Computed values

According to DFT-HSE06, Sc3InN4 in Cmmm (+2.4% biaxial strain in the (001) plane, other dimensions held) has a theoretical electronic band gap of 1.8 eV. According to HSE03, a sheet of Sn2Ge2SeTe3 (-0.8% biaxial strain in its plane) (remark: doubtful: the step to a band edge, which was taken from another method's bands, may not hold here) has a theoretical electronic band gap of 0.4 eV. At the DFT-PBEsol level, AlCuCoRu in F-43m shows an atomic volume of 12 A^3/atom. According to DFT-PBE, Mg2HgSSe2 in Imm2 has a D_calc of 4.535 g/cm3, an avg. NN distance rNN of 2.558 angstrom, an a-axis lattice constant of 4.247 angstrom, a unit-cell parameter b of 4.259 angstrom, a c-axis lattice parameter of 17.78 angstrom and a ⟨dNN⟩ (Mg site, 4-fold coordination) of 2.565 angstrom. According to DFT-PBE, Ba3B2As4 in P212121 (-2% biaxial strain in the (010) plane) has a hole eff. mass (directional harmonic avg.) of 0.874 m0. According to RPBE+D3, alpha-Ga (-1.2% biaxial strain in the (001) plane) has an atomic volume of 20 A^3/atom. Measurements on unstrained Ga (Cmce) find a volume of 19.47 Å³/atom (diffraction). At the DFT-PBE level, BeZnO2 in P3m1 (+1.5% biaxial strain in the (0001) plane, other dimensions held) shows a static εr of 12. According to DFT-PBE, PbHgSe2 in P3m1 has a theoretical minimum vertical band gap of 0.586 eV.